First-principles data

| formula | symmetry | case | method | result | expt. |
|---|---|---|---|---|---|
| Cu₂WTe₄ | Pban | - | r²SCAN+rVV10 | net magnetization 0.00 μ_B/atom | - |
| CuBe₂P₂N₅ (150) surface | C222₁ | - | r2SCAN meta-GGA | γ_surf 1.56 J/m2 | - |
| GeSe | Pmn2₁ | - | r²SCAN+D4 | incompressibility 19 GPa | GeSe (Pnma): bulk modulus 37.9 GPa |
| Ge₅O(AsO₄)₆ | R3̄ | - | r²SCAN+rVV10 | energy of the next band above the CBM at the same k-point, relative to the CBM 1.84 eV; smallest energy separation to the next band among states near the valence band maximum 0.00 eV; mh* along the lightest direction 3.76 m₀; effective hole mass mh* along the direction of largest mass 9.85 m₀; magnitude of the exchange splitting of the valence band edge 0.00 eV; VB1–VB2 splitting at the VBM 0.00 eV | - |
| RbTaW₄S₁₀ | Amm2 | - | the study of doping limits (r²SCAN+rVV10, against HSE06's band edges) | EF − EV at the p-type doping limit 0.61 eV; n-type dopability limit below the conduction-band minimum (CBM) 0.70 eV; lower of the two doping limits, each measured into the gap from its band edge 0.61 eV | - |
| Cr₂(TeO₃)₃ | P6₃/m | - | r2SCAN meta-GGA | net magnetization 0.00 μ_B/atom | - |
| Mo₃Co₂AsN | Fd3̄m | point defect V_N⁰ | r2SCAN meta-GGA | vacancy-induced Δμ_tot 0.34 μ_B | - |
| Mn₂Co₂Ni₂SnGe (111) surface | P4̄m2 | - | r2SCAN meta-GGA | work function φ 4.23 eV | - |